DFT results

## Ge
LDA results
cell volume per atom: 22.2 Å³ per atom
experiment: volume 22.64 Å³/atom (298 K, diffraction)